How well do first-principles methods describe β-Si3N4 (P63/m)?

### C33
| source | value | notes |
|---|---|---|
| r²SCAN | 570 GPa | calculated |
| CHGNet 0.3.0 (machine-learned potential) | 382.5 GPa | calculated |
| PET-OMat-S (machine-learned potential) | 507.1 GPa | calculated |
| PET-OMat-S+D3(BJ) (machine-learned potential) | 522.3 GPa | calculated |
| PET-MAD-S 1.6 (machine-learned potential) | 525.4 GPa | calculated |
| non-SCC DFTB (tight binding) | 622.9 GPa | calculated |
| GGA-PBE | 520.4 GPa | calculated |
| PET-OMAD-S (machine-learned potential) | 496.3 GPa | calculated |
| GGA-PBEsol | 532 GPa | calculated |
| measured | 574 GPa | single crystal, Brillouin scattering |
| measured | 600 GPa | β |

### Lattice constant c
| source | value | notes |
|---|---|---|
| GGA-PBE | 2.926 Å | calculated |
| LDA | 2.898 Å | calculated |
| r²SCAN | 2.905 Å | calculated |
| HSE | 2.903 Å | calculated |
| GGA-PBEsol | 2.911 Å | calculated |
| measured | 2.908 Å | β |
| measured | 2.906 Å | 200 K, diffraction |
| measured | 2.911 Å | β (hP14) |
| measured | 2.91 Å | β |

### Lattice constant a
| source | value | notes |
|---|---|---|
| GGA-PBE | 7.664 Å | calculated |
| LDA | 7.59 Å | calculated |
| r²SCAN | 7.605 Å | calculated |
| GGA-PBEsol | 7.627 Å | calculated |
| HSE | 7.599 Å | calculated |
| measured | 7.603 Å | β |
| measured | 7.602 Å | β |
| measured | 7.595 Å | β, X-ray diffraction |